Formula & Symmetry & System & Functional & Remark & Result & lab value \\
\hline
Mo2S3Se & C2/m & sheet, 1 layer & DFT-LDA & - & formation enthalpy -0.94 eV atom⁻¹ & - \\
InGaAlN$_{3}$ & P3m1 & neutral V$_{N}$ (next to 3 Al and 1 Ga), 36-atom supercell, referenced to the pure elements & GGA-PBEsol & - & ΔE$_{f}$ 4.59 eV & - \\
LiMnAs & P4/nmm & - & GGA-PBEsol & - & unit-cell edge length a 4.063 angstrom; c-axis length 6.035 angstrom & a = 4.263, c = 6.179 Å (diffraction) \\
WMoSe4 & P-6m2 & neutral Se-on-W antisite, 24-atom cell & PBE+D3(BJ) & doubtful & total spin magnetic moment of the cell 0.118 μ_B; largest atomic spin magnetic moment 0.049 μ_B & - \\
GeSiO4 & Cmmm & - & HSE & - & calculated smallest valence-to-conduction band gap at the same k-point 5.119 eV & - \\
CdZnSe2 & P3m1 & (11-20) surface, 8.3 Å film & HSE06@PBE & - & IP 6.44 eV & - \\
tungsten(IV) telluride & Pmn2$_{1}$ & nanosheet, 1 layer thick & GGA-PBEsol & doubtful: it includes the strain energy of another functional's geometry & formation enthalpy 0.00 eV atom⁻¹ & - \\
ReAg$_{2}$Cl$_{6}$ & R$\bar{3}$ & nanosheet, 2-layer stack & rev-vdW-DF2 & - & cleavage energy E$_{cl}$ 0.28 J/m2 & - \\
NaAgGeS$_{3}$ & P2$_{1}$ & - & AM05 & doubtful: it includes the strain energy of another functional's geometry & energy of mixing ΔE$_{mix}$ (reference states: Ag$_{2}$GeS$_{3}$ and Na$_{2}$GeS$_{3}$, both in space group Cmc21) 2.327 meV atom⁻¹ & - \\
(100) TiVCo$_{2}$Si$_{2}$ surface & Pmn2$_{1}$ & 5.4 Å slab & GGA-PBE & - & density of electronic states g(E) within roughly 0.2 eV on either side of the Fermi level 1.132 states/eV per atom & - \\
(001) nickel monosilicide surface & Pmmn & 9.4 Å slab & PW91 & - & work function Φ 4.19 eV & NiSi (Pnma): work function 4.84 eV \\
beta-Ge3N4 & P63/m & O substituting for N (site 2 of 2), 1 in 16 & GGA-PBEsol & - & calculated largest gap near E$_{F}$ 1.643 eV; calculated E$_{LUMO}$ − E$_{HOMO}$ 0.000 eV & - \\
stannite-type copper zinc tin sulphide & - & neutral Zn$_{Cu}$, 32-site supercell & r²SCAN & - & average outward breathing displacement of the defect's nearest neighbours 0.036 angstrom; max. displacement of host atoms 0.057 angstrom & - \\
niobium gallium carbide MAX phase & - & P$_{C}$, 1-in-8 replacement & GGA-PBE & - & density of electronic states g(E) within roughly 0.4 eV on either side of the Fermi level 0.466 states/eV per atom & - \\
(110) rock-salt indium mononitride surface & Fm$\bar{3}$m & 8.3 Å slab & GGA-PBE & - & surface formation energy 1.45 J/m2 & - \\
(001) yttrium orthoniobate surface & P2/c & 8.0 Å slab & SevenNet-l3i5 (machine-learned potential) & - & surface formation energy 0.78 J/m2 & - \\
Al$_{2}$InGaSb$_{4}$ & P$\bar{4}$2m & - & r²SCAN & - & formation enthalpy -0.23 eV atom⁻¹ & - \\
(110) zinc-blende iron mononitride surface & F$\bar{4}$3m & 4.4 Å slab & MACE-MPA-0 (machine-learned potential) & - & surface formation energy 1.03 J/m2 & - \\
(110) CoNiAl$_{2}$ surface & P4/mmm & 11.9 Å slab & GGA-PBE & - & density of electronic states g(E) within roughly 0.2 eV on either side of the Fermi level 0.564 states/eV per atom & - \\
(111) AuCu3-type YSn$_{3}$ surface & - & 13.4 Å slab & PW91 & doubtful: it includes the strain energy of another functional's geometry & surface formation energy 0.41 J/m2 & - \\
LaAl$_{2}$Pb$_{2}$ & P$\bar{3}$m1 & neutral Al$_{Pb}$, 30-atom supercell, referenced to the pure elements & SevenNet-l3i5 (machine-learned potential) & - & ΔE$_{f}$ -0.47 eV & - \\
SnGe$_{2}$ & P$\bar{3}$m1 & - & PET-OMat-S (machine-learned potential) & - & formation enthalpy 0.04 eV atom⁻¹ & - \\
(111) L12 Ni$_{3}$Mn surface & Pm$\bar{3}$m & 6.1 Å slab & GGA-PBE & - & work function Φ 4.81 eV & - \\
SnSi$_{4}$C$_{5}$ & R3m & Ge$_{Si}$ (site 4 of 4), 1-in-16 replacement & PET-MAD-S 1.6 (machine-learned potential) & - & substitution energy E$_{sub}$ 1.27 eV & - \\
Sn$_{3}$GeO$_{8}$ & Pmm2 & neutral V$_{Sn}$ (site 1 of 6), 24-site supercell & GGA-PBE & - & average outward breathing displacement of the defect's nearest neighbours 0.115 angstrom; max. displacement of host atoms 0.433 angstrom & - \\
K$_{4}$Mg$_{3}$NiF$_{12}$ & Im$\bar{3}$m & - & r²SCAN & - & net magnetic moment μ 0.10 Bohr magnetons per atom & - \\
(110) zinc-blende SiGe surface & - & hydrogen-terminated film, 5.9 Å thick & PBE0@PBE & - & electron affinity χ 2.58 eV & - \\
Ta$_{2}$NbAl$_{9}$ & C2/m & - & DFT-LDA & - & V/N 15.3 Å^3/atom & - \\
In$_{2}$Ga$_{3}$BN$_{6}$ & P$\bar{6}$ & - & MACE-MPA-0 (machine-learned potential) & doubtful: it includes the strain energy of another functional's geometry & formation enthalpy 0.00 eV atom⁻¹ & - \\
(100) orthorhombic barium dihydride surface & - & 16.6 Å slab & WC & - & IP 4.72 eV & - \\
hafnium zirconate & C2/m & neutral V$_{Zr}$, 36-site supercell & LAK & - & total spin magnetic moment of the cell 4 μ_B; largest atomic spin magnetic moment 0.605 μ_B & - \\
(10$\bar{1}$0) Ga$_{5}$AlN$_{6}$ surface & P31m & 14.3 Å slab & vdW-DF-C09 & - & electron affinity χ 3.83 eV & - \\